With r2SCAN+rVV10, we obtain for a Zn_Pd center in L12 SnPd3 (Pm-3m) (1 in 24) a calculated electronic gap between occupied and empty levels of 0.000 eV.

Experiment gives GaP (P63mc) a band gap of 2.19 eV (nanostructure, film, 10 K, photoluminescence excitation). Calculations on Ir substituting for Ga in wurtzite GaP (P63mc) (1 in 18) with HSE (remark: doubtful) yield a calculated largest gap near EF of 0.802 eV.

Calculations on AgNaCl6 (P-1) with rVV10 yield a length of lattice vector a of 4.083 Å, a lattice constant b of 6.804 Å and a unit-cell parameter c of 8.148 Å.

With HSE, we obtain for a neutral Se vacancy (site 1 of 3) in Pb5SnSe3Te3 (Cm) (36-atom cell) a calculated largest gap near EF of 0.487 eV and a calculated electronic gap between occupied and empty levels of 0.487 eV.

With optB86b-vdW, we obtain for the (001) surface of Sn2Se3 (Pnma) (21.4 Å film) an ionization potential (IP) of 5.2 eV.

With vdW-DF3-opt1, we obtain for the (101) facet of Rh2KP2 (I4/mmm) (11.1 Å film) a DOS near EF (about ±0.2 eV) of 0.484 states/eV per atom.

Calculations on the (010) facet of Zr3S (Cmcm) (10.0 Å film) with r²SCAN yield a WF of 3.9 eV.

With DFT-LDA, we obtain for Ga substituting for In (site 1 of 2) in Sc12In3Sn (P4/mmm) (1 in 6) (remark: doubtful: the average over energy may be far from the value at the Fermi level itself, and can even change the other way) a DOS near EF (about ±0.4 eV) of 1.486 states/eV per atom.

With GGA-PBEsol, we obtain for GaIn2AgSc4 (R-3m) a softest optical mode frequency at q = 0 (negative if unstable) of 62.77 cm-1.

With AM05, we obtain for the (111) facet of Cu3Pt (Pm-3m) (6.4 Å film) (remark: doubtful) a WF of 5.0 eV.

Calculations on Sn2Li2Se3 (P-1) with DD-PBE0 yield a calculated largest gap near EF of 0.592 eV and a calculated electronic gap between occupied and empty levels of 0.592 eV.

Calculations on Ga5BAs6 (Pm) with PET-OMAD-S (machine-learned potential) yield a volume per atom of 21 Å³ per atom.

Calculations on an Al_Sn center (9-fold site) in Sn5NiY3 (P31m) (1 in 15) with rev-vdW-DF2 yield a DOS near EF (about ±0.4 eV) of 0.593 states/eV per atom.

Calculations on a Hf_Lu center in SnPdLu (P31m) (1 in 9) with r²SCAN yield a DOS near EF (about ±0.4 eV) of 0.336 states/eV per atom.

Calculations on Sr2Ir2GaGe (P4mm) with SCAN yield a DOS near EF (about ±0.4 eV) of 0.451 states/eV per atom.

With HLE17, we obtain for the (11-20) facet of BeCs4P2 (R-3m) (9.0 Å film) an ionization potential (IP) of 2.7 eV.

Calculations on a Sr_Hf center (13-fold site) in Hf5Te4 (I4/m) (1 in 15) with vdW-DF-cx yield a DOS near EF (about ±0.4 eV) of 0.637 states/eV per atom.

When bulk BP (adamantine, F-43m) is measured, the band gap is 2.0 eV (300 K). Calculations on the (10-10) facet of wurtzite BP (11.0 Å film) with HSE06@PBE yield a calculated band gap of 1.3 eV.

Calculations on a neutral Ru-on-W antisite (site 3 of 3) in Ta6W5Ru (Immm) (24-atom cell, from the pure elements) with DFT-LDA (remark: doubtful: it includes the strain energy of another functional's geometry) yield a formation energy of -0.6 eV.

With HSE, we obtain for the (001) surface of Ca2MgO3 (Immm) (9.8 Å film) a calculated band gap of 3.1 eV.

Calculations on Cu2GeS2Se (Imm2) with GGA-PBEsol yield a DOS near EF (about ±0.2 eV) of 0.064 states/eV per atom, a GH of 33.52 GPa, an E_VRH of 88.38 GPa, a Hill-averaged Poisson ratio of 0.318, a longitudinal sound velocity vl (polycrystalline) of 5.011 km/s and a S-wave velocity of the polycrystalline material of 2.587 km/s.

With DD-RSH-CAM, we obtain for a neutral V_P center in AgKRbP (P21/m) (32-atom cell) (remark: doubtful: the k-mesh, or the interpolation on it, may be too coarse) a calculated largest gap near EF of 1.082 eV.

Calculations on Cd substituting for Zn (6-fold site) in SrZn2 (P63/mmc) (1 in 24) with HSE yield a ΔE_sub of -0.1 eV.

Calculations on the (11-20) surface of Mg2SeTe (P3m1) (6.6 Å film) with r²SCAN yield a CBM depth below vacuum of 2.9 eV.

Calculations on a Cu_Ni center in Ni2SrF6 (P-31m) (1 in 6) with HSE12s (remark: doubtful) yield a calculated largest gap near EF of 6.536 eV.

Calculations on PdIrGe2 (Pmn21) with optPBE-vdW yield a DOS near EF (about ±0.4 eV) of 0.252 states/eV per atom.

With rev-vdW-DF2, we obtain for Pb5Ba3O8 (I4mm) (remark: doubtful: it relaxed to a cell whose proportions differ from the given one's by over 8%) a formation energy referenced to the P4/nmm phases of PbO and BaO of -9.659 meV per atom.

With HSE, we obtain for a P_O center (6-fold site) in RuSrBa2O6 (I4/m) (1 in 24) (remark: not the ground state) a DOS near EF (about ±0.4 eV) of 0.024 states/eV per atom, a spin polarization near EF of 76.91 %, a net spin magnetisation per cell of 7 Bohr magnetons and a largest local spin magnetic moment μ_spin of 1.690 Bohr magnetons.

Calculations on GaAl2Tl3Se4Te2 (Cm) with PET-OMAD-S+D3(BJ) (machine-learned potential) yield a formation energy of -0.3 eV atom⁻¹.

Calculations on a neutral Cu vacancy in Cu2ZnGaTe4 (I-42m) (32-atom cell, from the pure elements) with HSE (remark: doubtful: it includes the strain energy of another functional's geometry) yield a formation energy of 1.4 eV.

Calculations on a Ge_Al center (next to 6 Al, 4 Co, 3 Ir and 1 Ni) in Al4NiCo2Ir (R-3m) (1 in 16) with GGA-PBEsol yield a ΔE_sub of 1.1 eV.

With r²SCAN, we obtain for a neutral Ta_Nb center (site 3 of 4) in Nb7TaP8 (Cmm2) (32-atom cell) an avg. 1NN radial relaxation around the defect (+ outward, − inward) of -0.004 Å and a largest displacement of a host atom of 0.006 Å.